{"compound": "ZnSiN2", "space_group": "R3m", "system": "neutral zinc vacancy, supercell size: 28 atoms", "method": "PBE+D4+U", "largest local spin magnetic moment μ_spin [μ_B]": 0.330}
{"compound": "magnesium nickel oxide (MgNiO2)", "space_group": "R-3m", "system": "(11-20) facet, film thickness 9.0 Å", "method": "LDA", "largest local spin magnetic moment μ_spin [μ_B]": 1.498}
{"compound": "copper chromium sulfide (CuCrS2)", "space_group": "R3m", "method": "PBEsol", "largest local spin magnetic moment μ_spin [μ_B]": 2.815, "experiment": "ordered moment = 2.37 μB (for Cr, by neutron diffraction)"}
{"compound": "chromium bromide (CrBr3)", "space_group": "R-3", "method": "LDA", "largest local spin magnetic moment μ_spin [μ_B]": 2.748, "experiment": "ordered moment = 2.83 μB (rhombohedral BiI3 type, for Cr, polarized neutron diffraction)"}
{"compound": "sodium titanium tungsten oxide (NaTiWO4)", "space_group": "P3m1", "method": "HSE06", "largest local spin magnetic moment μ_spin [μ_B]": 0.404}
{"compound": "CrAlO2Cl2", "space_group": "Pmm2", "method": "r²SCAN", "largest local spin magnetic moment μ_spin [μ_B]": 2.897}
{"compound": "Li5CuO2S", "space_group": "P4/mmm", "system": "nitrogen substitutional on sulfur, site fraction 1/4", "method": "PBE", "largest local spin magnetic moment μ_spin [μ_B]": 0.475}
{"compound": "tin niobium vanadium sulfide (SnNbVS6)", "space_group": "Cm", "system": "two-dimensional structure, 2 ML", "method": "HSE06", "largest local spin magnetic moment μ_spin [μ_B]": 1.465}